{"formula": "Mn2IrRh2PtAl2", "sg": "P-4m2", "xc": "r2SCAN meta-GGA", "volume [Å³/atom]": 13.8}
{"formula": "BiTe2", "sg": "C2/m, #12", "xc": "PET-OMat-S (machine-learned potential)", "formation energy [eV/atom]": -0.15}
{"formula": "ordered Mg0.5Zn0.5Se", "sg": "P-6m2, #187", "case": "+2% uniaxial strain along [0001]", "xc": "DFT-LDA", "remark": "without LO-TO splitting", "highest zone-center phonon frequency [cm-1]": 335}
{"formula": "TiSn3O8", "sg": "Immm, #71", "case": "+2% biaxial strain in the (001) plane, other dimensions held", "xc": "HSE06 hybrid DFT", "mean distance to the nearest neighbour [Å]": 2.030, "shortest distance from Ti to its first shell of neighbours [Å]": 1.980, "longest distance from Ti to its first shell of neighbours [Å]": 2.047}
{"formula": "barium zirconate", "sg": "Pm-3m, #221", "case": "on the lattice of BaNpO3", "xc": "HSE06 hybrid DFT", "theoretical smallest direct gap [eV]": 4.650, "measured": "unstrained BaZrO3 (cubic perovskite, Pm-3m): smallest direct gap 4.89 eV (UV-visible transmittance)"}
{"formula": "In8Al2P8BiSb", "sg": "Pm, #6", "case": "+2% biaxial strain in the (010) plane", "xc": "DFT (PBEsol)", "energy relative to the unstrained cell [meV/atom]": 7.583, "mean in-plane stress, positive in tension [GPa]": 2.303}
{"formula": "ordered Sn0.5Ge0.3Si0.2", "sg": "Imm2, #44", "xc": "PET-MAD-S 1.6 (machine-learned potential)", "formation energy [eV/atom]": 0.10}
{"formula": "copper titanate", "sg": "P-1, #2", "xc": "LDA+U", "largest spin moment on one atom [μB]": 0.614}